DFT results

crystal; symmetry; case; theory; remark; result; experiment
spinel manganese thiochromite; Fd-3m, no. 227; -; optB88-vdW; -; lattice constant a 10.038 Å; a = 10.07 Å (spinel)
wittichenite (BiCu3S3); -; -; vdW-DF-cx; it relaxed far from the starting structure; energy of formation -0.24 eV per atom; formation enthalpy = -209.9 kJ/mol, or -0.3108 eV/atom (powder, 298 K, EMF with solid electrolyte)
ZnO (zinc monoxide); -; -; BLYP; the highest polar mode's; TO phonon at Γ 349 cm⁻¹; zone-centre TO phonon = 414 cm⁻¹ (wurtzite, infrared lattice spectra)
Rb2Cu2TiS4; P4_2/mcm, no. 132; -; MS2; -; volume 22.9 Å³ per atom; volume = 22.95 Å³/atom (153 K, diffraction)
BeTe (beryllium telluride); F-43m, no. 216; -; r²SCAN+D3; -; volume 22.2 Å³ per atom; -
GaSb (gallium(III) antimonide); -; at the r2SCAN+rVV10 geometry; r²SCAN+rVV10 with independent particles and r²SCAN+rVV10's gap; -; electronic permittivity 15.4; electronic permittivity = 14.44 (cubic, 298 K)
MnV2O4; Fd-3m, no. 227; -; PBE0; -; calculated least direct gap 3.48 eV; -
magnesium metasilicate ilmenite; -; -; HSEsol; -; calculated band gap 8.32 eV; MgSiO3 (enstatite, Pbca): band gap = 8.8 eV (300 K, normal-incidence specular reflectance)